Computed values

NiTe in Cmcm, #63 / PBEsol / average volume per atom: 17.7 Å^3/atom; vs observed: NiTe (P63/mmc): volume = 18.15 Å³/atom (diffraction)
WO3 in P4/nmm, #129, (001)-plane biaxial strain: -1.5% / PBEsol / average volume per atom: 13.7 Å^3/atom; vs observed: unstrained WO3 (P4/nmm): volume = 13.83 Å³/atom (diffraction)
HfTi2TaN4 in P3m1, #156 / PBE / average volume per atom: 10.5 Å^3/atom
B3 AgCl / LDA / average volume per atom: 24.1 Å^3/atom; vs observed: AgCl (Fm-3m): volume = 21.33 Å³/atom (diffraction)